First-principles data

Crystal	Symmetry	System	Theory	Remark	Result	experiment
O6 Pb2 Ti1 Zr1	I4/m	-	MACE-MPA-0 (machine-learned potential)	without LO-TO splitting	highest-frequency Γ mode without LO–TO splitting 750 1/cm	-
Li3 O4 Ta1	I4/mmm	-	HSE	-	calculated energy band gap 3.00 eV	Li3 O4 Ta1 (alloy, Fm-3m): band gap = 4.65 eV
Co3 Si1 Sn3	Cm	-	PET-OMat-S (machine-learned potential)	-	incompressibility 93 GPa	-
Fe2 Hf1 W1	P4/mmm	-	WC	-	electronic density of states near the Fermi level (within about 0.2 eV) 0.779 states/eV per atom; mean Fermi velocity ⟨vF⟩ 3.135 10⁵ m/s; spin polarization near EF 61.98 %; maximum site-projected spin moment 1.141 Bohr magnetons	-
O8 Sc2 Ta1 V1	I-4	-1% (001) biaxial strain	r²SCAN	-	cell parameter a 4.886 Å; c 10.61 Å; density 5.896 g/cm^3; average nearest-neighbor distance 1.861 Å; smallest first-neighbour distance of oxygen 1.725 Å; largest O–ligand distance in the first coordination shell 2.219 Å	-
Zn3Pb5O8	Imm2	-	GGA-PBEsol	-	average electron effective mass 0.51 mₑ	-
O3 Ti2	R-3m	-	PET-MAD-S 1.6 (machine-learned potential)	-	atomic volume 23.8 Å³ per atom	O3 Ti2 (R-3c): volume = 10.44 Å³/atom (diffraction)
CdI2-type PtSe2	-	-	PBE+D3(BJ)	-	atomic volume 19.7 Å³ per atom	volume = 20.18 Å³/atom (diffraction)
Cr1 Hf1 N2	P-6m2	-	DFT-LDA	-	calculated energy band gap 0.00 eV	-
Ca1 P2 Ru2	I4/mmm	-	PBE+D2	-	electronic density of states near the Fermi level (within about 0.2 eV) 0.286 states/eV per atom	-
O4 Si1 Sn1	R-3m	-	HSE06@PBE	-	calculated lowest direct band-gap energy E_dir 3.505 eV	-
Hf1 Mo1 N1	I-4m2	-	PET-OMAD-S (machine-learned potential)	without LO-TO splitting	highest-frequency Γ mode without LO–TO splitting 618 1/cm	-
Mo5 W3	Cmm2	-	WC	-	electronic density of states near the Fermi level (within about 0.2 eV) 0.597 states/eV per atom	-
TaNbO5	P2/m	-	HSE06@PBE	-	calculated energy band gap 4.48 eV	-
Ge2V2Te5	P-3m1	-	rev-vdW-DF2	-	net spin moment 0.46 μB/atom	-
Hf1 O6 Sr2 Ti1	P4/mmm	-	r²SCAN	doubtful	hole eff. mass (directional harmonic avg.) 1.244 mₑ	-
Cr1 Hf1 N4 Ti2	Pmmm	-1% (001) biaxial strain	GGA-PBE	-	net spin moment 0.22 μB/atom	-
ZnTe	F-43m	-0.8% biaxial strain in the (001) plane	bond-order (force field)	-	strain energy 0.749 meV/atom; mean biaxial stress (tension positive) -0.556 GPa	-
YB6	Pm-3m	-	GGA-PBEsol	-	incompressibility 178 GPa	bulk modulus = 165.9 GPa (cubic CaB6-type, 300 K, synchrotron X-ray diffraction in diamond anvil cell)
fluorite-type CoSi2	-	under uniaxial strain of +1% in the [111] direction, other dimensions fixed	GGA-PBE	-	electronic density of states near the Fermi level (within about 0.2 eV) 0.354 states/eV per atom; mean Fermi velocity ⟨vF⟩ 7.316 10⁵ m/s; strain energy 1.217 meV/atom; stress along the uniaxial loading direction (positive for tension) 2.932 GPa	-
Pd1 Si2 Zr1	Pmc2_1	-	PET-MAD-S 1.6 (machine-learned potential)	-	GH 52.09 GPa; Young's modulus E in the Hill approximation 137.9 GPa; VRH Poisson's ratio 0.324; longitudinal sound velocity vl (polycrystalline) 5.575 km s⁻¹; transverse acoustic velocity vT in polycrystalline form 2.848 km s⁻¹; Debye characteristic temperature from elastic data 373.8 K	-
In4PAs2Sb	Amm2	-	GFN1-xTB (tight binding)	without LO-TO splitting	highest-frequency Γ mode without LO–TO splitting 325 1/cm	-
Ba1 Se3	P-42_1m	-	HSE06@PBE	-	calculated energy band gap 1.83 eV	band gap = 1.6 eV (powder, optical absorption edge)
LiIO3	P63	+1% biaxial strain in the (0001) plane	GGA-PBE	-	εzz (z normal to the (0001) plane) -0.067 %	-
Hf2 O8 Si1 Sn1	I-4m2	-	r²SCAN	-	lowest optical phonon frequency at Γ (imaginary shown as negative) 45.47 1/cm; orientationally averaged electronic relative permittivity εr,∞ 4.005; zero-frequency electronic refractive index (directional average) 2.001; birefringence (ne − no) 0.106	-
Ga1 Hg1 O6 Sn2	R3	-	CHGNet 0.3.0 (machine-learned potential)	-	atomic volume 12.7 Å³ per atom	-
InGa2Al2As5	I-4m2	+3% biaxial strain in the (001) plane, other dimensions held	GGA-PBEsol	doubtful: the gap is so narrow that the bands may be inverted	hole eff. mass (directional harmonic avg.) 0.052 mₑ	-
Ge1 O8 Si2 Sn1	Pm	under uniaxial strain of +2.4% in the [001] direction, other dimensions fixed	PBE0@PBE	-	calculated lowest direct band-gap energy E_dir 4.745 eV	-
Al1 N5 Sc3 Y1	Cm	-	DFT-LDA	-	calculated energy band gap 0.22 eV	-
Cs2CdSeSO6	R3m	-	r²SCAN	-	average electron effective mass 0.66 mₑ	-
Pb1 S2 Ta1	P6_3/mmc	-	PET-MAD-S 1.6 (machine-learned potential)	-	atomic volume 22.1 Å³ per atom	-
Se1 Te1 Zn2	R3m	under uniaxial strain of +3% in the [0001] direction, other dimensions fixed	GGA-PBEsol	-	calculated energy band gap 0.35 eV	unstrained ZnSe0.5Te0.5 (alloy, F-43m): band gap = 2.12 eV